Simulation summary

Compound & Symmetry & System & Functional & Remark & Result & experiment \\
\hline
Hf3Ti2Se8Te2 & Cm & sheet, 2 layers & r2SCAN+D3(BJ) & - & cleavage energy 0.36 J/m² & - \\
SrIr2CuGa4 & R-3m & (11-20) surface, 6.3 Å film & hybrid DFT (HSE06) & - & computed band gap 0.00 eV & - \\
La3Co2In4 & P3, trigonal & mercury atom occupying an indium lattice site (next to 3 In and 6 La), sublattice concentration 1/12 & DFT (r2SCAN) & - & substitution energy -0.17 eV & - \\
CsFeS2O8 & P-3 & - & DFT (r2SCAN) & not the ground state & largest spin moment on one atom 4.124 μB & - \\
Ta2W2S7Te & P1, triclinic & - & HSE06+D3(BJ) & - & density of states within about 0.4 eV of the Fermi level 0.330 states/eV per atom & - \\
Ti2PtPdGa2 & P-6m2 & Hg substituting for Ga (next to 3 Pd, 2 Pt and 6 Ti), 25% Hg & PBEsol+SOC & - & density of states within about 0.4 eV of the Fermi level 0.643 states/eV per atom & - \\
Zn7S3Te4 & Imm2, orthorhombic & - & DFT-PBEsol & - & hole mass (harmonic mean over directions) 0.315 m_e & - \\
WMoS3Te & Pm, monoclinic & 2D form, 2-layer slab & r2SCAN+D3(BJ) & - & electron affinity 4.64 eV & - \\
Ca3Pt6B2Si & C2/m & neutral Ca vacancy (20-fold site), 36-atom cell & hybrid DFT (HSE06) & - & density of states within about 0.4 eV of the Fermi level 0.250 states/eV per atom & - \\
AuAg4 & I4/m & - & PET-MAD-S 1.6 (machine-learned potential) & - & lowest optical phonon at the zone centre (negative if imaginary) 81.03 cm⁻¹ & - \\
CaMgTi2O6 & R3, rhombohedral & copper atom occupying a magnesium lattice site, sublattice concentration 1/4 & DFT (r2SCAN) & - & net spin moment of the cell 1 μB; largest spin moment on one atom 0.668 μB & - \\
Ta4Mo3 & R-3m & Hf substituting for Ta (site 1 of 2), 1 in 16 & SevenNet-0 (machine-learned potential) & - & substitution energy 0.24 eV & - \\
AsP3 & R3m, rhombohedral & silicon atom occupying an arsenic lattice site, sublattice concentration 1/16 & rVV10 & - & lattice constant a 3.457 Å; lattice constant c 25.16 Å; mean distance from the doped site to its 3 nearest neighbours 2.329 Å; change in volume per atom -1.319 % & - \\
Y5ZrSb6 & C2/m & neutral Y vacancy (site 2 of 3), 36-atom cell, from the pure elements & DFT-PBEsol & doubtful & defect formation energy 3.93 eV & - \\
BaSi4O9 & P-6c2, hexagonal & selenium atom occupying an oxygen lattice site (3-fold site), sublattice concentration 1/18 & DSH & - & computed widest gap near the Fermi level 6.490 eV; computed gap between filled and empty levels 6.490 eV & - \\
HfZr2TiN4 & P-6m2, hexagonal & (11-20) surface plane, d_slab = 7.7 Å & r2SCAN+SOC & - & density of states within about 0.2 eV of the Fermi level 0.469 states/eV per atom & - \\
monoclinic WP2 & - & bismuth atom occupying a phosphorus lattice site (6-fold site), sublattice concentration 1/24 & HSE03 & - & density of states within about 0.4 eV of the Fermi level 0.256 states/eV per atom & - \\
MnGaGe & P4/nmm, tetragonal & - & DFT-PBEsol & - & lattice constant a 3.878 Å; lattice constant c 5.753 Å & a = 3.966, c = 5.885 Å \\
In4P3As & P3m1, trigonal & neutral indium interstitial, 32-atom supercell, referenced to the pure elements & mBEEF & doubtful: it includes the strain energy of another functional's geometry & defect formation energy 2.96 eV & - \\
Ti3NbMoAl3 & P4mm, tetragonal & germanium atom occupying an aluminum lattice site (next to 4 Al, 4 Nb and 4 Ti), sublattice concentration 1/12 & SevenNet-l3i5 (machine-learned potential) & doubtful: it relaxed to a cell whose proportions differ from the given one's by over 8% & substitution energy -0.37 eV & - \\
MnSb2S4 & P-1, triclinic & nitrogen atom occupying a sulfur lattice site (site 2 of 4), sublattice concentration 1/16 & r2SCAN+rVV10 & not the ground state & net spin moment of the cell 19 μB; largest spin moment on one atom 4.435 μB & - \\
Y5SnSe4 & I4/m, tetragonal & (100) surface plane, d_slab = 18.3 Å & HISS & doubtful & density of states within about 0.2 eV of the Fermi level 0.293 states/eV per atom & - \\
MgC2 & P4_2/mnm, tetragonal & (100) surface plane, d_slab = 3.9 Å & DFT-PBEsol & - & surface energy 1.10 J/m² & - \\
MnAl & Pm-3m, cubic & (110) surface plane, d_slab = 10.3 Å & HSE12s & - & density of states within about 0.2 eV of the Fermi level 0.263 states/eV per atom; spin polarisation near the Fermi level -44.59 %; largest spin moment on one atom 4.318 μB & - \\